DFT results

Formula, Space group, Case, Theory, Remark, Heat of formation [eV/atom], lab value
CdZnSeS, "R3m, no. 160", -, PBEsol+D3(BJ), doubtful: it includes the strain energy of another functional's geometry, -0.60, -
KTlTeCl6, "F-43m, no. 216", superlattice with a 1 + 1 repeat, DFT (LDA), -, -1.21, -
Ba2AsPBr2, P1, 1 + 1 superlattice, DFT (LDA), doubtful: it includes the strain energy of another functional's geometry, -1.08, -
WSSe, -, 2D slab, r2SCAN+rVV10, doubtful: it includes the strain energy of another functional's geometry, -0.71, -
A15 niobium-tin, "Pm-3n, no. 223", -, DFT (r2SCAN), -, -0.22, "NbSn0.3333 (alloy, Pm-3n): formation enthalpy = -21.59 kJ/mol (298 K, Knudsen effusion mass spectrometry at high temperature)"
TiW2, "Fmmm, no. 69", -, vdW-DF-cx, doubtful: it includes the strain energy of another functional's geometry, -0.03, -
SnSiGe2, P3m1, -, DFT (PBEsol), -, 0.09, -
MgCdSe2, "P3m1, no. 156", -, DFT (PBE), -, -0.94, -
Pb2SSe, "P3m1, no. 156", -, DFT (PBEsol), -, -0.48, -
rhombohedral perovskite BiAlO3, -, -, RPBE, doubtful: it includes the strain energy of another functional's geometry, -1.84, -
cadmium selenate, "Cmcm, no. 63", -, DFT (LDA), doubtful: it includes the strain energy of another functional's geometry, -1.07, "CdSeO4 (phase not stated): formation enthalpy = -633 kJ/mol (single crystal, 298 K)"
NbW2CrAsP, "Pm, no. 6", superlattice with a 2 + 2 repeat, DFT (PBE), -, -0.15, -
Pb4C2SnGe, P3m1, 2 + 2 superlattice, DFT (LDA), -, 1.00, -
Pb2Sn2SeSTe2, P4/mmm, 2 + 2 superlattice, PET-MAD-S 1.6 (machine-learned potential), -, -0.40, -
ZrIn, "Pnma, no. 62", -, DFT (PBE), doubtful: it includes the strain energy of another functional's geometry, -0.16, -
In2PAs, "P-4m2, no. 115", -, DFT (PBEsol), doubtful: it includes the strain energy of another functional's geometry, -0.19, -
Hf2Mo2CN3, "P3m1, no. 156", -, DFT (PBE), -, -0.64, -
GeBiSbTe4, -, 2D slab, r2SCAN+rVV10, doubtful: it includes the strain energy of another functional's geometry, -0.09, -
Cd2TeSe, "P6_3mc, no. 186", -, DFT (r2SCAN), -, -0.64, -
cubic perovskite lanthanum titanium trioxide, -, -, DFT (PBEsol), -, -3.33, -
BaAsP, P6/mmm, 2 + 2 superlattice, SevenNet-l3i5 (machine-learned potential), -, -0.64, -
CsNiCl3-type cesium cadmium bromide, -, -, DFT (PBEsol), -, -1.41, "formation enthalpy = -743 kJ/mol (powder, 298.1 K, solution calorimetry)"
TiTaSiGe, "Pmm2, no. 25", -, PET-OMat-S (machine-learned potential), -, -0.32, -
Cd4S2TeSe, Pm, 2 + 2 superlattice, DFT (PBEsol), -, -0.51, -
TiPdPtNiSi4, "Pm, no. 6", superlattice with a 2 + 2 repeat, rSCAN, doubtful: it includes the strain energy of another functional's geometry, -0.45, -
ZnTiCSe, Pmm2, -, DFT (PBE), -, -0.19, -
Fe4MnPtPd2, "Pmmm, no. 47", superlattice with a 1 + 1 repeat, rSCAN, doubtful: it includes the strain energy of another functional's geometry, -0.08, -
BiSbSeTe2, -, 2D slab, DFT (LDA), doubtful: it includes the strain energy of another functional's geometry, -0.13, -
hexagonal InGaO3, -, -, DFT (PBE), -, -1.70, -
TiMoSSe2Te, "Pm, no. 6", superlattice with a 1 + 1 repeat, r2SCAN+D3(BJ), -, -0.87, -
HfGeSi2O8, Pmm2, 2 + 2 superlattice, DFT (PBEsol), -, -2.63, -
Ti2TaVMo2, Imm2, 1 + 1 superlattice, DFT (PBEsol), -, 0.10, -